r2SCAN gives Cs2La4IrSi11 (space group P-6m2) a formation energy of -0.5 eV/atom.
G0W0 with spin-orbit coupling gives CdSiP2 (space group I-42d) a calculated bandgap energy of 2.1 eV. Measurements on it find a band gap of 2.2 eV.
r2SCAN predicts that NaBe4NbO7 (space group P63mc) has a D_calc of 3.83 g cm⁻³, an E_hull (compound itself excluded from the hull) of 22 meV/atom and a cohesive energy of 6.12 eV/atom.
r2SCAN gives the (001) facet of MnFeIr2 (space group Cmcm) (slab: large) a N adsorption energy (r2SCAN) of -0.33 eV, an O adsorption energy (r2SCAN) of -0.37 eV and a r²SCAN adsorption energy difference ΔE_N* − ΔE_O* of 0.03 eV.
r2SCAN gives RhAg3 (space group Cmmm) (no spin) a calculated bandgap energy of 0.0 eV.
HSE06 gives KGaSe2 (space group I4/mcm) a calculated bandgap energy of 3.1 eV.
the study of adsorption in HSE06+D4 (starting from r²SCAN's structures) gives the (0001) facet of Mo5Ga (space group P-3m1) a ΔE_H* (HSE06+D4) of -0.67 eV, a ΔE_N* (HSE06+D4) of -1.80 eV and a HSE06-D4 adsorption energy of H relative to that of N of 1.13 eV.
r²SCAN+rVV10 gives TaS2 (tantalum disulfide) (space group P-62c) a formation energy of -1.2 eV/atom. Measurements on TaS2 (hexagonal) find a formation enthalpy of -354 kJ/mol (298 K).
r2SCAN predicts that the (131) facet of SrTm2O4 (space group Cmcm) has a surface energy γ of 1.2 J/m².
r²SCAN+rVV10 predicts that HgZn3Si12P3 (space group P-31m) has a formation energy of -0.1 eV/atom.
r2SCAN predicts that HfPt5Bi2 (space group I4/mmm) has a D_calc of 15.98 g cm⁻³, an E_hull (compound itself excluded from the hull) of 183 meV/atom, a cohesive energy of 5.45 eV/atom and a DOS(EF) of 0.49 per eV per atom.
r2SCAN predicts that HfMnAs2 (space group P-3m1) (elements: metals) has a ΔE for the lowest-energy site swap of two unlike atoms of 0.94 eV.
r²SCAN+rVV10 gives HgS8 (space group P1) (no spin) a D_calc of 3.32 g cm⁻³ and a cohesive energy of 2.73 eV/atom.
r2SCAN gives the (110) facet of NiBe3 (space group Fm-3m) (remark: on (110), with the saddle 0.18 eV below the gas) a kinetic barrier to dissociative adsorption of H2S gas with the r2SCAN meta-GGA of 0.00 eV.
r²SCAN+rVV10 gives K8Hg2In5VTe16 (space group Cmm2) (remark: the magnetic order is undecided) a largest atomic magnetic moment of 1.34 μB, a magnetisation μ0M of 0.01 T, a magnitude of the spin polarization at the Fermi level of 23 % and an energy change from FM to the most stable non-FM ordering of -1 meV per magnetic atom.
r2SCAN gives Cu2In2TeS3 (space group C2) a formation energy of -0.5 eV/atom.
r²SCAN+rVV10 gives Na3SbO (space group Cmc2_1) a calculated bandgap energy of 1.5 eV.
r²SCAN+rVV10 predicts that AgBS2 (space group I-42d) has a D_calc of 4.76 g cm⁻³ and a cohesive energy of 4.25 eV/atom.
r2SCAN gives the (331) facet of MgCu2-type GdAl2 a surface energy γ of 1.4 J/m².
r2SCAN gives the (100) facet of MnAs2 (space group Pnnm) a surface energy γ of 1.1 J/m².
DD-RSH-CAM with spin-orbit coupling predicts that HgZn6O7 (space group C2) has a calculated difference between the lowest direct and fundamental band gaps (E_dir − Eg) in DD-RSH-CAM of 0.06 eV.
r2SCAN predicts that Ag5CrF8 (space group Pnnm) (remark: the magnetic order is undecided) has a magnetization M of 0.2 μB/atom.
the study of doping limits (r²SCAN, against HSE06's band edges) predicts that NaZr5N7 (space group Cmcm) has a p-type doping limit above the VBM of 1.67 eV.
r2SCAN predicts that the (110) facet of Zn18Ga3Al20As19S20 (space group Cm) has a surface energy γ of 0.8 J/m².